Computed values

Calculations on C₂₂H₂₄S₂ in No. 2 with optB88-vdW (remark: doubtful) yield a mh* (harmonic average over directions) of 4.572 m_0.

With hybrid DFT (HSE06), we obtain for La₂Ni₃MnSi₄ in No. 115 a calculated band gap of 0.00 eV.

With SevenNet-0 (machine-learned potential), we obtain for MnCo2In3 in P4/mmm a shear modulus (VRH average) of 19.95 GPa, a polycrystalline Young's modulus (Hill) of 56.18 GPa, an elastic constant C11 of 124.2 GPa, an elastic constant C12 of 85.26 GPa, an elastic constant C13 of 97.78 GPa and an elastic constant C33 of 105.1 GPa.

Calculations on Ag₃NbS₂Se₂ in No. 35 with vdW-DF-C09 yield an average volume per atom of 27.3 Å³/atom.

Calculations on In₂AgAu₃Sn₃ in No. 156 with PET-OMat-S (machine-learned potential) yield a bulk modulus B0 of 60 GPa.

Calculations on CrO in P42/mmc (-0.8% biaxial strain in the (001) plane) with SCAN0 yield a magnetic moment of 0.00 Bohr magnetons per atom.

With DFT (PBEsol), we obtain for La₄InTe₂S in No. 139 a unit cell dimension a of 6.290 angstrom, a cell parameter along the c axis of 12.53 angstrom, a crystallographic density Dx of 6.418 g/cc and an average distance from each atom to its closest neighbor of 3.059 angstrom.

Calculations on Fe2Si in P-62m (at 6 GPa) with PBEsol+SOC yield a calculated band gap of 0.00 eV.

Calculations on InAl₃N₃Sb in No. 8 with AM05 yield a density of electronic states g(E) within roughly 0.2 eV on either side of the Fermi level of 0.213 states/eV per atom.

Calculations on MoCrIr6 in P4/mmm with DFT (r2SCAN) yield a density of electronic states g(E) within roughly 0.2 eV on either side of the Fermi level of 0.591 states/eV per atom, a spin polarisation near the Fermi level of 43.50 % and a highest spin magnetic moment among all atomic sites of 2.853 μ_B.

Calculations on YNi in No. 194 with DFT (PBEsol) yield an average volume per atom of 20.0 Å³/atom. When YNi (Pnma) is measured, the volume is 20.34 Å³/atom (diffraction).

Calculations on LaCuF6 in R-3m with BLYP (remark: doubtful) yield an average volume per atom of 12.8 Å³/atom.